DFT results

DFT-r2SCAN gives YAsO4 (P21/c) a κ_L along the highest-κ direction at 300 K (r2SCAN, BTE) of 3.35 W/m-K and a r2SCAN-calculated κ_ph/CLTE at T = 300 K of 0.47 MW/m. DFT-r2SCAN gives MgIr2O4 (Fd-3m) (temperature: 300) a κ_L along the highest-κ direction at 300 K (r2SCAN, BTE) of 34.74 W/m-K, an average LTC at 300 K excluding isotope scattering, from r2SCAN Boltzmann transport calculations of 35.06 W/m-K, a four-phonon (4ph) share of scattering among the phonons responsible for heat transport at 300 K from the Peierls–Boltzmann equation in r2SCAN of 3.0 %, a mean free path above which phonons carry half of the heat at 300 K (Boltzmann transport, r²SCAN) of 130.3 nm, a κ_L along a at 300 K (BTE, r2SCAN) of 34.74 W/m-K and a phonon thermal conductivity along b at 300 K from r²SCAN Boltzmann transport calculations of 34.74 W/m-K. DFT-r2SCAN predicts that CdZnSb3As (P41, no. 76) (temperature: 300) has a κ_L along the highest-κ direction at 300 K (r2SCAN, BTE) of 4.00 W/m-K, an average LTC at 300 K excluding isotope scattering, from r2SCAN Boltzmann transport calculations of 3.79 W/m-K, a four-phonon (4ph) share of scattering among the phonons responsible for heat transport at 300 K from the Peierls–Boltzmann equation in r2SCAN of 9.4 %, a mean free path above which phonons carry half of the heat at 300 K (Boltzmann transport, r²SCAN) of 193.9 nm, a κ_L along a at 300 K (BTE, r2SCAN) of 4.00 W/m-K and a phonon thermal conductivity along b at 300 K from r²SCAN Boltzmann transport calculations of 4.00 W/m-K. In experiments on SnS (Pnma), the thermal conductivity is 1.23 W/(m K) (polycrystal, 295 K, less the electrons' part, laser flash). r2SCAN+rVV10 gives α-tin monosulfide (Pnma, no. 62) (temperature: 300) a κ_L along the highest-κ direction at 300 K (r2SCAN, BTE) of 4.18 W/m-K, an average LTC at 300 K excluding isotope scattering, from r2SCAN Boltzmann transport calculations of 2.52 W/m-K, a four-phonon (4ph) share of scattering among the phonons responsible for heat transport at 300 K from the Peierls–Boltzmann equation in r2SCAN of 10.5 %, a mean free path above which phonons carry half of the heat at 300 K (Boltzmann transport, r²SCAN) of 12.6 nm, a κ_L along a at 300 K (BTE, r2SCAN) of 1.43 W/m-K and a phonon thermal conductivity along b at 300 K from r²SCAN Boltzmann transport calculations of 4.18 W/m-K. DFT-r2SCAN predicts that SmYbHf2Si8C3N11 (P1, no. 1) (temperature: 300) has a κ_L along the highest-κ direction at 300 K (r2SCAN, BTE) of 2.41 W/m-K, an average LTC at 300 K excluding isotope scattering, from r2SCAN Boltzmann transport calculations of 2.19 W/m-K, a four-phonon (4ph) share of scattering among the phonons responsible for heat transport at 300 K from the Peierls–Boltzmann equation in r2SCAN of 8.7 %, a mean free path above which phonons carry half of the heat at 300 K (Boltzmann transport, r²SCAN) of 2.7 nm, a κ_L along a at 300 K (BTE, r2SCAN) of 2.40 W/m-K and a phonon thermal conductivity along b at 300 K from r²SCAN Boltzmann transport calculations of 2.29 W/m-K. DFT-r2SCAN gives KNbO2 (P63/mmc) (temperature: 300) a κ_L along the highest-κ direction at 300 K (r2SCAN, BTE) of 36.30 W/m-K, an average LTC at 300 K excluding isotope scattering, from r2SCAN Boltzmann transport calculations of 28.07 W/m-K, a four-phonon (4ph) share of scattering among the phonons responsible for heat transport at 300 K from the Peierls–Boltzmann equation in r2SCAN of 10.0 %, a mean free path above which phonons carry half of the heat at 300 K (Boltzmann transport, r²SCAN) of 30.5 nm, a κ_L along a at 300 K (BTE, r2SCAN) of 36.30 W/m-K and a phonon thermal conductivity along b at 300 K from r²SCAN Boltzmann transport calculations of 36.30 W/m-K. When HfO2 (monoclinic, P21/c) is measured, the thermal conductivity is 1.67 W/(m K) (311 K). DFT-r2SCAN gives antipolar orthorhombic hafnium oxide (temperature: 300) a κ_L along the highest-κ direction at 300 K (r2SCAN, BTE) of 15.59 W/m-K, an average LTC at 300 K excluding isotope scattering, from r2SCAN Boltzmann transport calculations of 14.72 W/m-K, a four-phonon (4ph) share of scattering among the phonons responsible for heat transport at 300 K from the Peierls–Boltzmann equation in r2SCAN of 2.6 %, a mean free path above which phonons carry half of the heat at 300 K (Boltzmann transport, r²SCAN) of 69.1 nm, a κ_L along a at 300 K (BTE, r2SCAN) of 15.59 W/m-K and a phonon thermal conductivity along b at 300 K from r²SCAN Boltzmann transport calculations of 13.28 W/m-K. r2SCAN+rVV10 gives Cs2HgSnTe4 (I-42m) (temperature: 300) a κ_L along the highest-κ direction at 300 K (r2SCAN, BTE) of 0.91 W/m-K, an average LTC at 300 K excluding isotope scattering, from r2SCAN Boltzmann transport calculations of 0.65 W/m-K, a four-phonon (4ph) share of scattering among the phonons responsible for heat transport at 300 K from the Peierls–Boltzmann equation in r2SCAN of 11.0 %, a mean free path above which phonons carry half of the heat at 300 K (Boltzmann transport, r²SCAN) of 14.3 nm, a κ_L along a at 300 K (BTE, r2SCAN) of 0.51 W/m-K and a phonon thermal conductivity along b at 300 K from r²SCAN Boltzmann transport calculations of 0.51 W/m-K. DFT-r2SCAN gives MnGeO4 (Cmmm, no. 65) (temperature: 300) (remark: without scattering by spins) a κ_L along the highest-κ direction at 300 K (r2SCAN, BTE) of 65.64 W/m-K, an average LTC at 300 K excluding isotope scattering, from r2SCAN Boltzmann transport calculations of 47.19 W/m-K, a κ_L along a at 300 K (BTE, r2SCAN) of 32.59 W/m-K, a phonon thermal conductivity along b at 300 K from r²SCAN Boltzmann transport calculations of 38.74 W/m-K and a lattice contribution to the c-axis thermal conductivity at 300 K from Boltzmann transport theory at the r2SCAN level of 65.64 W/m-K. r2SCAN+rVV10 gives Cs5RbIn2Bi2As2 (Cm, no. 8) a κ_L along the highest-κ direction at 300 K (r2SCAN, BTE) of 0.40 W/m-K. DFT-r2SCAN predicts that Ca2HfO4 (Pbam, no. 55) (temperature: 300) has a κ_L along the highest-κ direction at 300 K (r2SCAN, BTE) of 14.85 W/m-K, an average LTC at 300 K excluding isotope scattering, from r2SCAN Boltzmann transport calculations of 9.26 W/m-K, a four-phonon (4ph) share of scattering among the phonons responsible for heat transport at 300 K from the Peierls–Boltzmann equation in r2SCAN of 5.5 %, a mean free path above which phonons carry half of the heat at 300 K (Boltzmann transport, r²SCAN) of 25.9 nm, a κ_L along a at 300 K (BTE, r2SCAN) of 6.67 W/m-K and a phonon thermal conductivity along b at 300 K from r²SCAN Boltzmann transport calculations of 6.03 W/m-K. DFT-r2SCAN gives Zn2Ge3O8 (P4332, no. 212) a κ_L along the highest-κ direction at 300 K (r2SCAN, BTE) of 10.97 W/m-K and a r2SCAN-calculated κ_ph/CLTE at T = 300 K of 2.08 MW/m. r2SCAN+rVV10 gives KTlGa2Te3 (C2/m) a κ_L along the highest-κ direction at 300 K (r2SCAN, BTE) of 0.73 W/m-K. DFT-r2SCAN predicts that BeGaNS (P3m1) (temperature: 300, grain: 20) has a κ_L along the highest-κ direction at 300 K (r2SCAN, BTE) of 87.57 W/m-K, an average LTC at 300 K excluding isotope scattering, from r2SCAN Boltzmann transport calculations of 75.63 W/m-K, a four-phonon (4ph) share of scattering among the phonons responsible for heat transport at 300 K from the Peierls–Boltzmann equation in r2SCAN of 3.8 %, a mean free path above which phonons carry half of the heat at 300 K (Boltzmann transport, r²SCAN) of 118.2 nm, a κ_L along a at 300 K (BTE, r2SCAN) of 87.57 W/m-K and a phonon thermal conductivity along b at 300 K from r²SCAN Boltzmann transport calculations of 87.57 W/m-K. DFT-r2SCAN predicts that Mg2Nb2O7 (C2/c, no. 15) (temperature: 300) has a κ_L along the highest-κ direction at 300 K (r2SCAN, BTE) of 7.32 W/m-K, an average LTC at 300 K excluding isotope scattering, from r2SCAN Boltzmann transport calculations of 6.63 W/m-K, a four-phonon (4ph) share of scattering among the phonons responsible for heat transport at 300 K from the Peierls–Boltzmann equation in r2SCAN of 4.4 %, a mean free path above which phonons carry half of the heat at 300 K (Boltzmann transport, r²SCAN) of 28.2 nm, a κ_L along a at 300 K (BTE, r2SCAN) of 7.12 W/m-K and a phonon thermal conductivity along b at 300 K from r²SCAN Boltzmann transport calculations of 6.13 W/m-K. DFT-r2SCAN predicts that MgHf(BO3)2 (R-3) (temperature: 300) has a κ_L along the highest-κ direction at 300 K (r2SCAN, BTE) of 9.93 W/m-K, an average LTC at 300 K excluding isotope scattering, from r2SCAN Boltzmann transport calculations of 9.40 W/m-K, a four-phonon (4ph) share of scattering among the phonons responsible for heat transport at 300 K from the Peierls–Boltzmann equation in r2SCAN of 4.0 %, a mean free path above which phonons carry half of the heat at 300 K (Boltzmann transport, r²SCAN) of 40.0 nm, a κ_L along a at 300 K (BTE, r2SCAN) of 9.93 W/m-K and a phonon thermal conductivity along b at 300 K from r²SCAN Boltzmann transport calculations of 9.93 W/m-K. DFT-r2SCAN predicts that CaMo2O4 (P-1) (temperature: 300) has a κ_L along the highest-κ direction at 300 K (r2SCAN, BTE) of 25.19 W/m-K, an average LTC at 300 K excluding isotope scattering, from r2SCAN Boltzmann transport calculations of 21.83 W/m-K, a four-phonon (4ph) share of scattering among the phonons responsible for heat transport at 300 K from the Peierls–Boltzmann equation in r2SCAN of 2.0 %, a mean free path above which phonons carry half of the heat at 300 K (Boltzmann transport, r²SCAN) of 93.1 nm, a κ_L along a at 300 K (BTE, r2SCAN) of 24.51 W/m-K and a phonon thermal conductivity along b at 300 K from r²SCAN Boltzmann transport calculations of 24.97 W/m-K. r2SCAN+rVV10 predicts that Sr4Dy4AgCu2AuTe6Se6 (Pm, no. 6) has a κ_L along the highest-κ direction at 300 K (r2SCAN, BTE) of 0.79 W/m-K. DFT-r2SCAN gives TiGe2O6 (P42/mnm, no. 136) (temperature: 300, grain: 20) a κ_L along the highest-κ direction at 300 K (r2SCAN, BTE) of 20.36 W/m-K, an average LTC at 300 K excluding isotope scattering, from r2SCAN Boltzmann transport calculations of 17.77 W/m-K, a four-phonon (4ph) share of scattering among the phonons responsible for heat transport at 300 K from the Peierls–Boltzmann equation in r2SCAN of 4.1 %, a mean free path above which phonons carry half of the heat at 300 K (Boltzmann transport, r²SCAN) of 47.8 nm, a κ_L along a at 300 K (BTE, r2SCAN) of 15.86 W/m-K and a phonon thermal conductivity along b at 300 K from r²SCAN Boltzmann transport calculations of 15.86 W/m-K. In experiments on MgSiN2 (Pna21), the thermal conductivity is 23 W/(m K) (polycrystal, 300 K). DFT-r2SCAN gives chalcopyrite magnesium silicon nitride (I-42d, no. 122) (temperature: 300, grain: 20) a κ_L along the highest-κ direction at 300 K (r2SCAN, BTE) of 65.94 W/m-K, an average LTC at 300 K excluding isotope scattering, from r2SCAN Boltzmann transport calculations of 67.87 W/m-K, a four-phonon (4ph) share of scattering among the phonons responsible for heat transport at 300 K from the Peierls–Boltzmann equation in r2SCAN of 1.9 %, a mean free path above which phonons carry half of the heat at 300 K (Boltzmann transport, r²SCAN) of 123.1 nm, a κ_L along a at 300 K (BTE, r2SCAN) of 65.94 W/m-K and a phonon thermal conductivity along b at 300 K from r²SCAN Boltzmann transport calculations of 65.94 W/m-K. DFT-r2SCAN gives CaRu2H6 (Pnma, no. 62) (temperature: 300) a κ_L along the highest-κ direction at 300 K (r2SCAN, BTE) of 5.35 W/m-K, an average LTC at 300 K excluding isotope scattering, from r2SCAN Boltzmann transport calculations of 4.84 W/m-K, a four-phonon (4ph) share of scattering among the phonons responsible for heat transport at 300 K from the Peierls–Boltzmann equation in r2SCAN of 17.0 %, a mean free path above which phonons carry half of the heat at 300 K (Boltzmann transport, r²SCAN) of 37.0 nm, a κ_L along a at 300 K (BTE, r2SCAN) of 4.43 W/m-K and a phonon thermal conductivity along b at 300 K from r²SCAN Boltzmann transport calculations of 4.18 W/m-K. DFT-r2SCAN gives ZnGaON (P3m1, no. 156) (temperature: 300, grain: 20) a κ_L along the highest-κ direction at 300 K (r2SCAN, BTE) of 73.33 W/m-K, an average LTC at 300 K excluding isotope scattering, from r2SCAN Boltzmann transport calculations of 75.36 W/m-K, a four-phonon (4ph) share of scattering among the phonons responsible for heat transport at 300 K from the Peierls–Boltzmann equation in r2SCAN of 7.0 %, a mean free path above which phonons carry half of the heat at 300 K (Boltzmann transport, r²SCAN) of 366.6 nm, a κ_L along a at 300 K (BTE, r2SCAN) of 73.33 W/m-K and a phonon thermal conductivity along b at 300 K from r²SCAN Boltzmann transport calculations of 73.33 W/m-K. DFT-r2SCAN predicts that Ba3GaN3 (Pnma, no. 62) (temperature: 300) has a κ_L along the highest-κ direction at 300 K (r2SCAN, BTE) of 1.78 W/m-K, an average LTC at 300 K excluding isotope scattering, from r2SCAN Boltzmann transport calculations of 1.37 W/m-K, a four-phonon (4ph) share of scattering among the phonons responsible for heat transport at 300 K from the Peierls–Boltzmann equation in r2SCAN of 6.5 %, a mean free path above which phonons carry half of the heat at 300 K (Boltzmann transport, r²SCAN) of 16.8 nm, a κ_L along a at 300 K (BTE, r2SCAN) of 1.34 W/m-K and a phonon thermal conductivity along b at 300 K from r²SCAN Boltzmann transport calculations of 1.78 W/m-K. DFT-r2SCAN predicts that NaCl-type barium sulfide (temperature: 300) has a κ_L along the highest-κ direction at 300 K (r2SCAN, BTE) of 7.58 W/m-K, an average LTC at 300 K excluding isotope scattering, from r2SCAN Boltzmann transport calculations of 7.61 W/m-K, a four-phonon (4ph) share of scattering among the phonons responsible for heat transport at 300 K from the Peierls–Boltzmann equation in r2SCAN of 13.0 %, a mean free path above which phonons carry half of the heat at 300 K (Boltzmann transport, r²SCAN) of 176.6 nm, a κ_L along a at 300 K (BTE, r2SCAN) of 7.58 W/m-K and a phonon thermal conductivity along b at 300 K from r²SCAN Boltzmann transport calculations of 7.58 W/m-K.